Formula; Symmetry; System; Method; Remark; Result; expt.
Dy6PtCl10; P-1; -; DFT-HSE06; 4f levels left out; "calculated minimum direct energy gap 1.25 eV; calculated E_gap with SO coupling 1.05 eV"; -
Li2PtS2; Cmc21; -; rev-vdW-DF2; -; calculated band gap 0.96 eV; -
Ta8Mo4AsSe23; P1; -; r²SCAN+rVV10; -; bulk modulus 48 GPa; -
Rh5IrSe8; P2; -; DFT-r2SCAN; -; "density ρ 8.53 g/cc; energy above the convex hull of competing phases 19 meV per atom; E_coh per atom 4.36 eV per atom; DOS at the Fermi level 0.26 per eV per atom"; -
Mg2TaN3; P21/c; -; DFT-r2SCAN; -; "shallow-donor binding energy in the hydrogenic effective-mass approximation 5.0 meV; effective Bohr radius of a hydrogenic donor 35.0 Å; static dielectric constant for point-charge screening 40.8"; -
DyBO3; R-3c; -; DFT-r2SCAN; -; volume 11.9 Å³ per atom; -
CsSc10Te12; P2/m; -; r²SCAN+rVV10; -; "surface energy for the energetically favored orientation and termination 0.23 J/m^2; WF of the most easily formed facet in its most stable termination 1.17 eV"; -
Tb3Al2; P42/mnm; -; DFT-r2SCAN; -; volume 26.0 Å³ per atom; -
bromellite (beryllium monoxide); -; (10-10) slab; r²SCAN+rVV10; -; valence band maximum below the vacuum level 7.37 eV; -
nickel monogermanide; P213; -; DFT-r2SCAN; -; volume 12.7 Å³ per atom; NiGe (Pnma): volume 13.40 Å³/atom (diffraction)
Mn2Ge; P63/mmc; -; DFT-r2SCAN; -; "G 45 GPa; Young's modulus E 115 GPa"; -
EuSn(BO3)2; R-3; -; DFT-r2SCAN; the magnetic order is undecided; "site magnetic moment (max.) 6.75 μB; magnetic polarization J 0.68 T; min(E_non-FM) − EFM -1 meV per magnetic atom"; -
VW11O33; P1; -; r²SCAN+U; -; formation energy per atom -2.17 eV per atom; -
GaAl5Se6; C2/m; -; r²SCAN+rVV10; -; "G 19 GPa; Young's modulus E 46 GPa"; -
germanium(IV) selenide; P42/nmc; -; DFT-r2SCAN; -; volume 32.5 Å³ per atom; -
rutile chromium(IV) oxide; -; face: (0 0 1); DFT-r2SCAN; -; "weighted surface energy of the Wulff shape 1.13 J/m^2; fraction of the Wulff shape covered by the predominant {hkl} family 45 %; flatness of the Wulff construction 1; particle elongation (Gibbs–Wulff construction) 1.19; Wulff crystal sphericity 0.93; E_f of a 5 nm nanoparticle -2.099 eV per atom"; -
Ba3PdGe2; Cmcm; -; DFT-r2SCAN; -; "G 12 GPa; Young's modulus E 33 GPa"; -
orthorhombic MgGeN2; Pna21; Li on Mg's site; r²SCAN, against HSE06's band edges; -; "ionization energy of the deepest defect level, measured from the nearer band edge 1.01 eV; acceptor energy level EA measured from the top of the valence band 1.01 eV"; -
KSr15MgAl7Nb8O46(O2); Cm; -; DFT-r2SCAN; -; calculated band gap 3.11 eV; -
lutetium disilicate; Fd-3m; -; DFT-HSE06; -; calculated minimum direct energy gap 7.17 eV; Lu2Si2O7 (C2/m): optical gap 7.15 eV (10 K, exciton peak in synchrotron VUV luminescence excitation)
trimagnesium dinitride; C2/m; -; DFT-r2SCAN; -; "density ρ 2.71 g/cc; E_coh per atom 3.76 eV per atom"; Mg3N2 (Ia-3): density 2.704 g/cm³ (X-ray), cohesive energy 439.58 kcal/mol (0 K)
rock salt calcium monoselenide; -; -; the study of doping limits (r²SCAN, against HSE06's band edges); -; "p-type doping limit above the VBM -0.55 eV; n-type doping limit below the conduction band minimum -1.19 eV; larger of the n-type and p-type doping limits -0.55 eV"; -
NiSn; Cmcm; -; DFT-r2SCAN; -; bulk modulus 124 GPa; -
SrLa2O4; Pnma; -; DFT-HSE06; -; calculated minimum direct energy gap 4.74 eV; -
Cs2PbW3O12; P-3c1; -; DFT-r2SCAN; -; bulk modulus 10 GPa; -
Ca4Ir2HgGe; I4/mcm; -; DFT-r2SCAN; -; volume 24.0 Å³ per atom; -
Pb3CdRu4O14; R-3m; -; DFT-r2SCAN; -; bulk modulus 154 GPa; -
Cd2Al6Te11; P1; -; r²SCAN+rVV10; -; bulk modulus 32 GPa; -
Nb5Ge2B; I4/mcm; -; DFT-r2SCAN; -; "G 107 GPa; Young's modulus E 272 GPa"; -
(110)-oriented MnFeAl4 surface; P4/mmm; -; DFT-r2SCAN; -; surface energy per unit area 1.47 J/m^2; -
Mn2NiSn; F-43m; -; DFT-r2SCAN; -; formation energy per atom -0.11 eV per atom; -
Li2Rh3Sn; P-3m1; -; r²SCAN+rVV10; -; bulk modulus 137 GPa; -